Calculated properties

DFT-r2SCAN run on Sr2Ni4GeSb3 [P-4m2] finished: absorption cross section per unit volume of a small sphere in water from 400 to 700 nm = 25 μm²/μm³, absorption cross section per unit volume of a small sphere in water from 700 to 1350 nm = 8.3 μm²/μm³
DFT-r2SCAN run on Ca6Sn2ON [Fm-3m] finished: elastic constant C11 = 91.8 GPa, elastic constant C12 = 43.0 GPa, elastic constant C44 = 52.2 GPa
DFT-r2SCAN run on yttrium gallium selenide (Y2Ga2Se) [R-3m] (remark: metallic, and in good metals electrons carry most of the heat) finished: electronic part of the thermal conductivity at 300 K derived from the electrical resistivity via the W–F law = 23 W/m-K, B/G = 1.36, longitudinal elastic wave velocity (vl) = 5.09 km/s, shear sound velocity = 3.10 km/s, average sound velocity = 3.42 km/s, ΘD = 362 K, minimum phonon thermal conductivity = 0.79 W/m-K
r2SCAN+U run on La3MgTi4O12 [P1] finished: ⟨V_Bader⟩(La) = 17.3 Å³, ⟨V_Bader⟩(Mg) = 5.7 Å³, ⟨V_Bader⟩(Ti) = 7.6 Å³, ⟨V_Bader⟩(O) = 12.8 Å³
DFT-r2SCAN run on BaHf(BO3)2 [R-3] finished: average volume per atom = 13.0 Å³ per atom; vs experimental value: BaHf(BO3)2 (R3c): volume = 13.00 Å³/atom (295 K, diffraction)
r2SCAN+U+rVV10 shifted to the HSE06 gap run on potassium manganese chloride (K2Mn3Cl8) [R-3m] finished: refractive index for 589 nm light polarised normal to the c axis = 1.71, refractive index along the c axis at 589 nm = 1.69
DFT-HSE06 run on cesium lanthanum promethium telluride (Cs3LaPm2Te6) [C2/m] (remark: 4f levels left out) finished: theoretical energy gap = 1.99 eV
DFT-r2SCAN run on niobium technetium silicide (NbTcSi) [P-62m] finished: average volume per atom = 14.8 Å³ per atom